Computed values

aluminum niobate (P2/c, no. 13), biaxially strained by -1% in the (100) plane / mTASK / calculated smallest direct gap 4.544 eV
VZn3 (P63/mmc, no. 194) / PET-OMat-S (machine-learned potential) / average volume per atom 14.2 Å^3/atom [experiment: VZn3 (Pm-3m): volume = 14.24 Å³/atom (diffraction)]
B2PAs (I-42d, no. 122), -4.5% uniaxial strain parallel to [110] / EV93 (remark: doubtful) / mean clamped-ion dielectric constant 9.447 / zero-frequency electronic refractive index (directional average) 3.074
Zn2Ge (Fm-3m), on the lattice of Zn2Si / PET-MAD-S 1.6 (machine-learned potential) (remark: without LO-TO splitting) / maximum zone-center phonon frequency (no LO-TO splitting) 168 cm^-1